Computed values

GFN1-xTB (tight binding) gives h-BN (P63/mmc) a volume of 9.3 Å³ per atom. As measured, it has a volume of 9.04 Å³/atom (diffraction). r2SCAN+SOC predicts that In (indium) (I4/mmm) has a volume of 26.2 Å³ per atom. As measured, it has a volume of 26.02 Å³/atom (diffraction). HSE06 hybrid DFT gives KYIn2I2Cl4 (P1) a volume of 38.9 Å³ per atom. HSEsol+SOC predicts that InAl4SbAs4 (R3m) (-0.5% biaxial strain in the (11-20) plane) has a volume of 24.5 Å³ per atom. DFT (PBEsol) predicts that Cu2AlBS4 (I-4) (-0.8% biaxial strain in the (001) plane) has a volume of 15.7 Å³ per atom. DFT (PBEsol) gives SrMgS4 (I222) a volume of 21.2 Å³ per atom. rVV10 gives YScS3 (C2/m) a volume of 23.6 Å³ per atom. mBEEF predicts that ScPdP (F-43m) has a volume of 17.8 Å³ per atom. DFT (PBEsol) gives BeAu2SnS4 (I-4) a volume of 20.3 Å³ per atom. PET-OMAD-S (machine-learned potential) predicts that BaCu2HfSe4 (I222) has a volume of 25.5 Å³ per atom. PET-OMat-S (machine-learned potential) predicts that Pt5AlGe (P4/mmm) has a volume of 16.0 Å³ per atom. WC predicts that HgCd5S3Se3 (P3m1) has a volume of 26.8 Å³ per atom. DFT (PBEsol) gives In4AlP3Sb2 (Imm2) (at 8 GPa) a volume of 24.9 Å³ per atom. GAM gives CsRbHOCl (P1) (-0.75% biaxial strain in the (001) plane) a volume of 28.3 Å³ per atom. MACE-MPA-0 (machine-learned potential) predicts that PdNiO2 (R-3m) (+0.5% biaxial strain in the (0001) plane) has a volume of 11.5 Å³ per atom. r2SCAN+SOC gives K3InBr4 (I4/mmm) (+3.6% biaxial strain in the (001) plane) a volume of 38.4 Å³ per atom. rigid-ion Morse (force field) predicts that karrooite (MgTi2O5) (Cmcm) has a volume of 11.7 Å³ per atom. As measured, it has a volume of 11.37 Å³/atom (diffraction). r2SCAN meta-GGA gives OsCuAl (P4/nmm) a volume of 13.1 Å³ per atom. r2SCAN+D3(BJ) gives TaWSe3S (Pm) a volume of 20.5 Å³ per atom. rVV10 gives AuTlI2Br2 (C2/c) a volume of 36.3 Å³ per atom. rVV10 predicts that PtS2 (P63mc) has a volume of 19.8 Å³ per atom. As measured, PtS2 (P-3m1) has a volume of 18.26 Å³/atom (diffraction). DFT (PBEsol) predicts that Mg3N2 (magnesium nitride) (P63/mmc) (+3% biaxial strain in the (0001) plane) has a volume of 13.1 Å³ per atom. r2SCAN meta-GGA gives MgCdHgS3 (Imm2) a volume of 24.6 Å³ per atom. vdW-DF2 gives RaSr2Se3 (P-3m1) (+1% biaxial strain in the (11-20) plane) a volume of 36.5 Å³ per atom. DFT (PBEsol) predicts that Sr2Mg3Ga (R-3m) has a volume of 27.8 Å³ per atom. r2SCAN meta-GGA gives CaPd2SiAs (Fmm2) a volume of 18.0 Å³ per atom. PET-OMAD-S (machine-learned potential) gives NaHClBr (Cm) (-0.75% biaxial strain in the (100) plane) a volume of 25.7 Å³ per atom. DFT (PBEsol) gives InB3Sb2As2 (Cm) a volume of 18.7 Å³ per atom. r2SCAN meta-GGA gives Zn6S3TeSe2 (C2) a volume of 22.0 Å³ per atom. r2SCAN+SOC gives TaNbV3 (Cm) (at 12 GPa) a volume of 14.4 Å³ per atom. r2SCAN meta-GGA predicts that VRh3 (Pm-3m) (-1.5% uniaxial strain along [111]) has a volume of 13.3 Å³ per atom. When unstrained VRh3 (Pm-3m) is measured, the volume is 13.55 Å³/atom (diffraction). CHGNet 0.3.0 (machine-learned potential) predicts that Ba2SrLa3Ca6 (I4mm) (-1.5% biaxial strain in the (110) plane) has a volume of 44.8 Å³ per atom.